Q: What does r2SCAN meta-GGA give for Sr2Ca4TeSe4S (C2)?
A: The εs is 11.6.

Task: estimate the GGA-PBEsol result for RhLiAgNaH₆ (#216).
Answer: εs 13.6

Task: estimate the r2SCAN meta-GGA result for In₂B₂O₄SeS (#8).
Answer: εs 12.2

Q: What does r2SCAN+D3(BJ)-ATM give for Zn₄MgO₅ (#82)?
A: The εs is 8.1.

Task: estimate the GGA-PBEsol result for ZnHgBe₂Se₄ (#8) ([100], [010] shear strain component = +5.4%) (remark: doubtful).
Answer: εs 11.9

Task: estimate the r2SCAN meta-GGA result for Ba₂GeSiN₄ (#82).
Answer: εs 19.4

Task: estimate the r2SCAN meta-GGA result for NiAs-type barium oxide (#194) (uniaxial strain ε = +2.4% along [1-100]).
Answer: εs 24.5
Measurements on unstrained BaO (Fm-3m) find a static permittivity of 34 (dielectric measurement up to radio frequencies).

Task: estimate the GGA-PBEsol result for Ga₂KF₇ (#65).
Answer: εs 13.5

Q: What does r2SCAN meta-GGA give for Na3Ag2AuF6 (C2/m) (+0.8% biaxial strain in the (001) plane)?
A: The εs is 5.3.

Task: estimate the r2SCAN meta-GGA result for CdSiGeO₅ (#15).
Answer: εs 11.3

Task: estimate the r2SCAN meta-GGA result for KAuC2 (P42/mmc).
Answer: εs 8.5

Task: estimate the r2SCAN meta-GGA result for Ca2C3 (Pnnm).
Answer: εs 10.9

Task: estimate the GGA-PBEsol result for Zn₇CdS₇Se (#156) (remark: doubtful).
Answer: εs 9.5

Task: estimate the r2SCAN meta-GGA result for Nb₂Ba₄O₉ (#176).
Answer: εs 18.0

Q: What does r2SCAN meta-GGA give for wolframite-type MgMoO4 (P2/c)?
A: The εs is 14.5.
Experimentally, MgMoO4 (C2/m) has a static permittivity of 7 (polycrystal, microwave measurement).

Q: What does N12 give for Sn₂HfO₆ (#162) (uniaxial strain ε = +1.2% along [0001])?
A: The εs is 17.2.

Task: estimate the GGA-PBEsol result for Rb₂AsCl₅ (#107).
Answer: εs 7.7

Q: What does r2SCAN meta-GGA give for ZnMgCdTe₃ (#9)?
A: The εs is 9.4.

Q: What does GGA-PBEsol give for Ga₂CuLiSe₄ (#82) (uniaxial strain ε = -0.75% along [110]) (remark: doubtful)?
A: The εs is 10.9.

Q: What does r2SCAN meta-GGA give for TaCs₃S₂Se₂ (#42)?
A: The εs is 6.8.

Task: estimate the GGA-PBEsol result for Zn₃CdS₄ (#38) ((001) in-plane biaxial strain of -0.8%).
Answer: εs 9.3

Task: estimate the GGA-PBEsol result for PbCs₂Br₄ (#12) (+2% (010) biaxial strain, out-of-plane dimension fixed).
Answer: εs 13.0

Task: estimate the GGA-PBEsol result for HfY₂O₅ (#15).
Answer: εs 19.2

Task: estimate the GGA-PBEsol result for RbCs₃S₂ (#115).
Answer: εs 7.1